Calculated properties

With MACE-MPA-0 (machine-learned potential), we obtain for MgNb2O6 (C2/m) (remark: without LO-TO splitting) a top optical phonon of 856 cm-1. As measured, MgNb2O6 (Pbcn) has a highest zone-centre phonon of 906.8 cm⁻¹ (powder, doped, Raman).

Calculations on Mg₄PtCu (I422, No. 97) with PET-MAD-S 1.6 (machine-learned potential) yield a volume of 18.2 Å³/atom.

With PET-OMat-S (machine-learned potential), we obtain for B2 TiCo (Pm-3m) (+6.75% shear strain between [001] and [110]) (remark: without LO-TO splitting) a top optical phonon of 240 cm-1.

Calculations on ordered Ga₀.₈Al₀.₂P₀.₈Sb₀.₂ (Imm2, No. 44) (-2% (001) biaxial strain) with DFT (LDA) yield a calculated band gap of 0.40 eV.

Calculations on CaSnO₂S (P4mm, No. 99) with hybrid DFT (HSE06) (remark: doubtful: it includes the strain energy of another functional's geometry) yield an energy of formation of -1.95 eV/atom.

Calculations on BeCd₂ZnTe₄ (R3m, No. 160) with PET-OMAD-S (machine-learned potential) yield an elastic constant C44 of 16.17 GPa, a Poisson's ratio (Hill average) of 0.323, a longitudinal speed of sound in a polycrystal of 3.498 km/s, a transverse speed of sound in a polycrystal of 1.790 km/s and an elastic Debye temperature of 193.2 K.

With SevenNet-l3i5+D3(BJ) (machine-learned potential), we obtain for Rb₂H₂S (C2/c, No. 15) a shear modulus (Hill average) of 5.25 GPa, a Young's modulus (Hill average) of 14.01 GPa, a Poisson's ratio (Hill average) of 0.335, a longitudinal speed of sound in a polycrystal of 2.621 km/s, a transverse speed of sound in a polycrystal of 1.305 km/s and an elastic Debye temperature of 155.4 K.

Calculations on CuIn (P63/mmc) (+3% uniaxial strain along [1-100], other dimensions held) with DFT (r2SCAN) yield a density of states within about 0.2 eV of the Fermi level of 0.425 states/eV per atom, a mean Fermi velocity of 10.52 10⁵ m/s, an energy relative to the unstrained cell of 4.741 meV/atom and a uniaxial stress, positive in tension of 2.713 GPa.

With MACE-MPA-0 (machine-learned potential), we obtain for MgCdPd₃Si (R3m, No. 160) (under uniaxial strain of -0.8% in the [1-100] direction) (remark: without LO-TO splitting) a top optical phonon of 332 cm-1.

With DFT (LDA), we obtain for Ca₂MgNBi (P4/mmm, No. 123) a volume of 20.1 Å³/atom.

With r²SCAN+D3(BJ), we obtain for ZrTiSnS₆ (P3m1, No. 156) (under uniaxial strain of +1% in the [11-20] direction) an energy relative to the unstrained cell of 0.898 meV/atom and a uniaxial stress, positive in tension of 1.311 GPa.

Calculations on TiAgZn₂ (Fm-3m, No. 225) with DFT (PBEsol) yield an energy of formation of -0.11 eV/atom.

Calculations on Ca2PbTe3 (P-3m1) with TASK yield a calculated band gap of 2.87 eV.

Calculations on CdSnSSe (P-6m2, No. 187) with PET-MAD-S 1.6 (machine-learned potential) yield an elastic constant C44 of 12.10 GPa, a Poisson's ratio (Hill average) of 0.363, a longitudinal speed of sound in a polycrystal of 3.738 km/s, a transverse speed of sound in a polycrystal of 1.731 km/s and an elastic Debye temperature of 201.6 K.

Calculations on NiCu2In4 (R-3m) with DFT (r2SCAN) yield a lattice constant a of 4.225 Å, a lattice constant c of 26.12 Å, a density of 7.959 g/cm³, a mean distance to the nearest neighbour of 2.559 Å, a shortest distance from Cu to its first shell of neighbours of 2.417 Å and a longest distance from Cu to its first shell of neighbours of 2.844 Å.

Calculations on monoclinic Ga₂S₃ (under uniaxial strain of -1% in the [010] direction) with DFT (PBEsol) yield a volume of 21.2 Å³/atom. Experimentally, unstrained Ga2S3 (Cc) has a volume of 21.34 Å³/atom (294 K, diffraction).

Calculations on SrTaNO₂ (P4mm, No. 99) with DFT (PBEsol) yield a volume of 13.3 Å³/atom.

With HSEsol, we obtain for B₅P₃Sb₂ (R3m, No. 160) (+3% (0001) biaxial strain) a calculated band gap of 0.90 eV.

With PET-MAD-S 1.6+D3(BJ) (machine-learned potential), we obtain for YLuAt₆ (Amm2, No. 38) a volume of 39.6 Å³/atom.

With hybrid DFT (HSE06), we obtain for Sr₂CaAu₃Si₆ (C2/m, No. 12) an energy of formation of -0.29 eV/atom.

Calculations on LaYMo₂N₆ (Pm, No. 6) (under uniaxial strain of -2.4% in the [001] direction) with DFT (PBEsol) yield an energy relative to the unstrained cell of 3.003 meV/atom and a uniaxial stress, positive in tension of -2.499 GPa.

With hybrid DFT (HSE06), we obtain for LuHfSbO₆ (P312, No. 149) (lattice fixed to that of LaHfSbO₆) a calculated smallest direct gap of 4.660 eV.

Calculations on HgMnSSe (Cm, No. 8) with DFT (PBEsol) (remark: not the ground state) yield a net moment of 1.25 μB/atom.

Calculations on ordered AlP₀.₂₅As₀.₅Sb₀.₂₅ (I-4, No. 82) with PBEsol0 yield a calculated smallest direct gap of 2.291 eV.

With GW (G0W0@HSE06), we obtain for CaPbSn₂Te₄ (P2/m, No. 10) a calculated smallest direct gap of 0.833 eV.

With DFT (PBEsol), we obtain for Ag3PdNi (P2/m) (remark: doubtful) a net moment of 0.03 μB/atom.

Calculations on PdSe₂ (P2₁/c, No. 14) (-2% (001) biaxial strain) with r²SCAN+rVV10 yield an energy relative to the unstrained cell of 4.077 meV/atom and a mean in-plane stress, positive in tension of -1.472 GPa.

With hybrid DFT (HSE06), we obtain for Pb₅Si₂C (P3m1, No. 156) a calculated band gap of 0.00 eV.

Calculations on CdSnPAs (I2₁2₁2₁, No. 24) (+1% (100) biaxial strain) with optB86b-vdW yield a calculated band gap of 0.00 eV.

With hybrid DFT (HSE06), we obtain for Sr₂Sc₃InO₈ (Cm, No. 8) (+0.75% (100) biaxial strain) a lattice constant a of 10.43 Å, a lattice constant b of 3.223 Å, a lattice constant c of 10.71 Å, a density of 5.099 g/cm³, a mean distance to the nearest neighbour of 2.157 Å and a shortest distance from O to its first shell of neighbours of 2.037 Å.

With SG4, we obtain for Cs2SF4Cl2 (I4/m) (remark: doubtful) a hole mass (harmonic mean over directions) of 3.898 m_e.

With DFT (PBEsol), we obtain for ZnTe (under uniaxial strain of +2.4% in the [001] direction) an energy relative to the unstrained cell of 1.922 meV/atom and a uniaxial stress, positive in tension of 1.077 GPa.